Simulation summary

CaAuAs in P63/mmc / r2SCAN / mean atomic volume: 22.5 Å3/atom
ZrSiO$_{4}$ in #216 / RPBE (remark: without LO-TO splitting) / highest phonon wavenumber at q = 0 (without LO–TO splitting): 1018 cm^-1; vs measured: ZrSiO4 (zircon, tetragonal, I41/amd): highest zone-centre phonon = 1008 cm⁻¹ (Raman spectroscopy)
zinc blende AlP / HSE06@PBE / computed band-gap energy: 2.35 eV; vs measured: band gap = 2.45 eV (300 K, indirect absorption edge)
GaAl$_{2}$N$_{3}$ in #156, P3m1 site ordering, fraction of unlike pairs = 33% / PBEsol / mean atomic volume: 10.8 Å3/atom
glaserite K$_{3}$NaS$_{2}$O$_{8}$, at p = 7.5 GPa / PBE (remark: doubtful) / hole effective mass (harmonic mean over directions): 3.605 m_0
MnI$_{2}$, two-dimensional structure / PBEsol+U / E$_{vac}$ − E$_{VBM}$: 5.94 eV
Cu2InScO4 in P2/m / PBEsol / lowest ω$_{opt}$(Γ) (< 0 if imaginary): 39.59 cm^-1 / average high-frequency dielectric constant: 5.727 / static refractive index n(0) averaged over directions: 2.393
Sb$_{8}$Se$_{3}$Te in #156, biaxial ε$_{∥}$ = -1.2%, (0001) plane / PBE (remark: doubtful) / electronic density of states near the Fermi level (within about 0.4 eV): 0.446 states/eV per atom